Simulation summary

Compound, Space group, Case, Functional, Remark, Result, expt.
AlPtNb6, Pm-3, "Si replacing Al, 1 in 4", PBEsol, -, substitution energy -0.71 eV, -
ZnCuPt2, P4/mmm, "Li replacing Cu, 1 in 8", OFR2, doubtful: it includes the strain energy of another functional's geometry, substitution energy -0.80 eV, -
Co5Ti3, Pbam, "neutral H interstitial defect, 32-atom cell", r²SCAN+rVV10, doubtful, density of states within about 0.4 eV of the Fermi level 0.645 states/eV per atom; spin polarisation near the Fermi level -3.67 %; net spin moment of the cell 15.7 μB; largest spin moment on one atom 1.533 μB, -
Al2AgSrSi, Imm2, "(100)-oriented surface, 4.2 Å film", HSE06, -, density of states within about 0.2 eV of the Fermi level 0.358 states/eV per atom, -
HfCo2Al5, I4/mmm, "Mn substituting for Co, 1 in 8", HSE06, doubtful: the cell isn't fully relaxed, density of states within about 0.4 eV of the Fermi level 0.221 states/eV per atom; spin polarisation near the Fermi level -8.18 %; net spin moment of the cell 10.9 μB; largest spin moment on one atom 3.860 μB, -
Ag2LaLiP2, P-3m1, "(10-10)-oriented surface, 14.8 Å film", r²SCAN, -, ionization potential 4.62 eV, -
scheelite-type TcKO4, -, -, SevenNet-l3i5 (machine-learned potential), -, volume 18.3 Å³ per atom, volume 16.99 Å³/atom (diffraction)
IrMg2Ca, Cmcm, "(110)-oriented surface, 11.7 Å film", r²SCAN, doubtful, density of states within about 0.2 eV of the Fermi level 0.514 states/eV per atom, -